| crystal | space group | case | theory | theoretical minimum direct band gap [eV] | observed |
|---|---|---|---|---|---|
| Ta2Se5 | Pmmn, orthorhombic | 2D form, 2 layers | HSE06@PBE | 1.601 | - |
| GeTe | - | (11-20) film, about 8 Å thick, with Cd for the outermost Ge | HSE06 hybrid DFT | 1.554 | - |
| InGaSe2 | P3m1 | - | r2SCAN+D3(BJ) | 0.755 | - |
| alpha-quartz silica | - | (0001) surface plane, 7.3 Å film | HSE06@PBE | 5.579 | bulk SiO2 (P42/mnm): optical gap 8.75 eV (single crystal, 290 K, optical absorption threshold) |
| 6H-zinc sulfide | P63mc, hexagonal | (10-10) surface plane, 7.6 Å film | HSE06@PBE | 2.121 | bulk ZnS (6H, P63mc): band gap 3.84 eV |
| ScInN2 | P4/mmm | (110) surface, 6.9 Å film | HSE06 hybrid DFT | 1.234 | - |
| PbSn2SeTe2 | P3m1, trigonal | (11-20) surface plane, 8.8 Å film | HSE06@PBE | 1.116 | - |
| GeSi2N4 | P21/m, monoclinic | - | HSE06@PBE | 5.377 | - |
| WSSe | R3m | sheet, 2 layers | HSEsol | 1.542 | WSSe (alloy, P63/mmc): optical gap 1.77 eV (1 layer, micro-photoluminescence peak) |
| Re3Se4Cl | P-1, triclinic | 2D form, 1 layer | HSE06@PBE | 2.104 | - |
| zinc-blende AlP | F-43m | (110) surface, 3.9 Å film | HSE06@PBE | 3.251 | bulk AlP (F-43m): smallest direct gap 3.6 eV (298 K, at zone centre) |
| MoSeTe | P63mc | - | GLLB-SC | 1.546 | - |